Simulation summary

Task: estimate the PET-OMat-S (machine-learned potential) result for VNb2Si6 in C222 (remark: without LO-TO splitting).
Answer: maximum zone-center phonon frequency (no LO-TO splitting) 416 1/cm

Q: What does DFT-PBEsol give for a neutral Te-on-Zn antisite (site 1 of 3) in Cd2HgZn3Te6 in P3m1 (36-atom cell)?
A: The avg. 1NN radial relaxation around the defect (+ outward, − inward) is 0.326 Å and the largest displacement of a host atom is 0.407 Å.

Q: What does AM05 give for a sheet of antimony telluride?
A: The ionization potential is 5.00 eV.

Task: estimate the rigid-ion Morse (force field) result for the (100) SnTiSr2O6 surface in I4/m (film 8.5 angstroms in thickness) (remark: doubtful).
Answer: γ_surf 1.65 J/m²

Task: estimate the DFT-PBEsol result for a Sr substitutional on Ba (Sr_Ba) in AcBa3 in P63/mmc (1 of 18 replaced).
Answer: D(E) averaged from about 0.4 eV below to about 0.4 eV above EF 1.673 states/eV per atom

Q: What does DFT-PBEsol give for the (001) NaCl-type yttrium arsenide surface (film 23.0 angstroms in thickness)?
A: The D(E) averaged from about 0.2 eV below to about 0.2 eV above EF is 0.113 states/eV per atom.

Task: estimate the DFT-PBEsol result for a (001) film of Cu3Ni2 (approximately 12 Å thick, {110} in cubic notation, with gold replacing the outermost copper).
Answer: average nearest-neighbour interatomic distance 2.469 Å, thickness d from the bottommost to the topmost atom 11.60 Å and shortest interatomic distance between a substituted site and the remainder of the film 2.618 Å

Q: What does PBE+D3(BJ) give for the (11-20) Ba2HF3 surface in R3m (film 4.4 angstroms in thickness) (remark: doubtful: it includes the strain energy of another functional's geometry)?
A: The γ_surf is 0.55 J/m².

Q: What does DFT-PBEsol give for Hf6ZrTiC2N6 in Pm?
A: The D(E) averaged from about 0.4 eV below to about 0.4 eV above EF is 0.292 states/eV per atom.

Q: What does DFT (LDA) give for a neutral Mo monovacancy (V_Mo) in molybdenum phosphide in P3m1 (P-rich case, periodic cell with 36 atoms) (remark: doubtful: it includes the strain energy of another functional's geometry)?
A: The formation energy is 1.16 eV.

Q: What does DFT-PBEsol give for a Mn substitutional on Sb (Mn_Sb) in Ga3SbS4 in I4/mmm (1 of 4 replaced) (remark: doubtful)?
A: The substitution energy E_sub is -0.81 eV.

Task: estimate the DFT-PBE result for In5PAs4 in I-4m2.
Answer: theoretical bandgap 0.00 eV

Q: What does DFT-PBEsol give for a Rb substitutional on Ba (Rb_Ba) (site 1 of 3) in SrBa5O6 in C2/m (1 of 10 replaced)?
A: The unit-cell parameter a is 20.08 Å, the lattice constant b is 3.864 Å, the lattice parameter c is 6.693 Å, the average bond length at the dopant site (6 nearest neighbors) is 2.886 Å and the ΔV_atom/V_atom is -0.258 %.

Q: What does RPBE give for the (10-10) hcp ruthenium surface (film 18.8 angstroms in thickness)?
A: The D(E) averaged from about 0.2 eV below to about 0.2 eV above EF is 1.113 states/eV per atom.

Task: estimate the DFT-PBE result for neutral antisite Ge on the Te sublattice (Ge_Te) (site 1 of 4) in SnGe4STe4 in Cm (30-atom supercell, referenced to the pure elements).
Answer: formation energy 1.65 eV

Measurements on bulk AlAs (F-43m) find a band gap of 2.2 eV (298 K).
Q: What does PBEsol+D3 give for the (110) cubic aluminum arsenide surface (film 10.1 angstroms in thickness)?
A: The theoretical bandgap is 0.77 eV.

Q: What does DFT-PBEsol give for the (010) gamma-yttrium disilicate surface (film 16.2 angstroms in thickness)?
A: The average nearest-neighbour interatomic distance is 1.745 Å, the extent of the slab's atomic coordinates along the surface normal is 15.25 Å and the minimum distance between any two atoms is 1.626 Å.

Q: What does DFT-PBE give for Cs2RbGa9 in I-4m2?
A: The enthalpy of formation is -0.16 eV/atom.

Task: estimate the DFT-r2SCAN result for a sheet of FePTe3 in C2/m (1L).
Answer: ionization potential 5.10 eV

Q: What does DFT-PBE give for the (010) PdPtSi surface in C2/m (film 3.9 angstroms in thickness) (remark: doubtful: it includes the strain energy of another functional's geometry)?
A: The γ_surf is 1.32 J/m².

Q: What does CHGNet 0.3.0 (machine-learned potential) give for the (10-10) delafossite CoPdO2 surface (film 5.8 angstroms in thickness)?
A: The γ_surf is 0.91 J/m².

Q: What does DFT (LDA) give for the (001) platinum surface in Fm-3m (film 11.7 angstroms in thickness)?
A: The average nearest-neighbour interatomic distance is 2.723 Å, the extent of the slab's atomic coordinates along the surface normal is 9.606 Å and the minimum distance between any two atoms is 2.710 Å.

Q: What does DFT-PBEsol give for NbTaHfC3 in P3m1?
A: The atomic volume is 11.4 Å^3/atom.

Task: estimate the DFT-r2SCAN result for a Ni substitutional on Ti (Ni_Ti) in cubic strontium titanate (1 of 8 replaced) (remark: doubtful: it includes the strain energy of another functional's geometry).
Answer: substitution energy E_sub 8.42 eV

Task: estimate the rev-vdW-DF2 result for a neutral Te vacancy (site 1 of 3) in WMoSTe3 in P3m1 (under +2.4% of biaxial strain in the (0001) plane (on the ordered crystal's own axes), 24-atom cell, from the pure elements).
Answer: formation energy 2.72 eV

Q: What does PW91 give for Zn2CaSr3N4 in Amm2 (remark: doubtful)?
A: The reciprocal of the direction-averaged inverse hole effective mass is 0.826 m₀.

Task: estimate the optB86b-vdW result for the (101) tetragonal diiron boride surface (film 6.4 angstroms in thickness).
Answer: D(E) averaged from about 0.2 eV below to about 0.2 eV above EF 0.866 states/eV per atom, spin polarization P close to the Fermi level -37.52 % and maximum spin magnetic moment on a single atom 2.466 Bohr magnetons

Task: estimate the DFT-r2SCAN result for In5Au4Ag in Pm (remark: doubtful: the cell and its end members may not have kept one structure).
Answer: mixing energy relative to AgIn and AuIn in the Pm structure -28.91 meV atom⁻¹

Task: estimate the DFT-PBEsol result for a Mo substitutional on vanadium (Mo_V) in half-Heusler CoVSb (1 of 8 replaced).
Answer: unit-cell parameter a 5.763 Å, average bond length at the dopant site (4 nearest neighbors) 2.457 Å and ΔV_atom/V_atom 0.855 %

Experimentally, NiI2 (R-3m) has a formation enthalpy of -96.42 kJ/mol (298.15 K, value selected in a critical review of measurements).
Q: What does MACE-MPA-0 (machine-learned potential) give for CdCl2-type nickel iodide (remark: not the ground state; doubtful: it includes the strain energy of another functional's geometry)?
A: The enthalpy of formation is -0.25 eV/atom.

Task: estimate the DFT-PBE result for a sheet of SnSb2Te4 in R-3m (thickness of 2 layers).
Answer: theoretical Eg (direct) 0.364 eV

Experiment gives SnO (P4/nmm) a band gap of 0.7 eV.
Task: estimate the rev-vdW-DF2 result for α-tin monoxide in P4/nmm.
Answer: theoretical bandgap 0.21 eV